wilhelmkleinite (ZnFe2(AsO4)2(OH)2): theory against experiment

Volume: calculated: r2SCAN+U 11.06 Å³/atom | experiment: 10.94 Å³/atom (diffraction)